Experiment gives MgTa2O6 (P42/mnm) an optical gap of 4.28 eV (at an unstated temperature, from the absorption edge in transmission, on a single crystal).
Q: What does GGA-PBE give for MgTa2O6 (magnesium ditantalate) in P4_2/mnm (+0.8% uniaxial deformation along [001])?
A: The computed minimum direct band gap is 2.911 eV.

Q: What does GGA-PBE give for MoO12W3 in Pmm2 (remark: doubtful)?
A: The direction-averaged hole mass mh (harmonic mean) is 1.697 m₀.

Q: What does r²SCAN give for Ga5InN6 in P3m1 ((0001) plane strained biaxially by +1%)?
A: The relative change in the (0001) interplanar spacing is -0.501 %.

Task: estimate the GGA-PBE result for Fe (elemental iron) in Fm-3m (remark: doubtful).
Answer: average DOS within approximately ±0.2 eV of the Fermi level 1.610 states/eV per atom and ⟨vF⟩ 3.754 10⁵ m/s

Q: What does GGA-PBEsol give for NbOTe in Cmmm?
A: The calculated density is 7.199 g/cc, the mean nearest-neighbor separation is 2.294 Å, the a-axis length is 6.700 Å, the unit-cell parameter b is 9.974 Å, the unit cell dimension c is 3.266 Å and the average distance from the Te site to its 3 nearest neighbors is 2.757 Å.

Q: What does GGA-PBEsol give for TiNF (titanium nitride fluoride) in F-43m (in the HfNF lattice) (remark: doubtful)?
A: The lowest Γ-point phonon frequency excluding acoustic modes (imaginary reported as negative) is -158.8 cm^-1.

In experiments on NaNO2 (Imm2), the optical gap is 3.14 eV (293 K).
Task: estimate the BLYP+D3(BJ) result for ferroelectric sodium nitrite.
Answer: computed electronic band gap 2.31 eV

Q: What does GGA-PBEsol give for CoMnPt6 in P4mm (uniaxially strained by +1.5% along [100], zero transverse strain)?
A: The mean nearest-neighbor separation is 2.713 Å, the shortest Co nearest-neighbour distance is 2.689 Å and the distance from cobalt to the furthest atom in its first coordination sphere is 2.750 Å.